| Compound | Symmetry | Case | Functional | Remark | V/N [A^3/atom] | observed |
|---|---|---|---|---|---|---|
| B3 Ca4 La1 O10 | #8 | at 7.5 gigapascals | MACE-MPA-0 (machine-learned potential) | - | 12 | B3 Ca4 La1 O10 (Cm) at ambient pressure: volume = 13.01 Å³/atom (diffraction) |
| Cu1 Ni1 Si2 Zr1 | #119 | uniaxial strain ε = +1.2% along [100] | r2SCAN | - | 14 | - |
| PdNiGeSi | Pmn21 | - | PBEsol | - | 14 | - |
| H1 O2 Pb1 V1 | #123 | - | SevenNet-l3i5 (machine-learned potential) | not the ground state; doubtful: it relaxed to a cell whose proportions differ from the given one's by over 8% | 12 | - |
| Ag1 Al6 Ca1 | #123 | - | r2SCAN-L | - | 20 | - |
| Ge3 Sn1 | #160 | +1% equibiaxial strain in (0001) | r2SCAN | - | 26 | - |
| Nb1 O4 Ti1 | #119 | - | HSE06 | - | 12 | - |
| Ge1 Si3 | #10 | -1% equibiaxial strain in (010) | r2SCAN | - | 20 | - |
| KCsLi2S2 | P4mm | - | PET-MAD-S 1.6 (machine-learned potential) | - | 24 | - |
| Ag1 In5 | #189 | - | r2SCAN | - | 25 | - |
| CuSiP2 | P-4m2 | - | revTPSS | - | 18 | - |
| Ag1 Al3 Cu2 S6 | #5 | - | SevenNet-l3i5 (machine-learned potential) | - | 20 | - |
| Ge1 Si6 Sn1 | #25 | - | HSE06 | - | 22 | - |
| Ca1 Mg1 P1 Sb1 Sr1 | #36 | - | HSE06 | - | 29 | - |
| CuGaSe2 | I-42m | - | r2SCAN+D4 | - | 23 | CuGaSe2 (I-42d): volume = 21.76 Å³/atom (293 K, diffraction) |
| Be1 Se3 Te1 Zn3 | #160 | - | PET-MAD-S 1.6 (machine-learned potential) | - | 23 | - |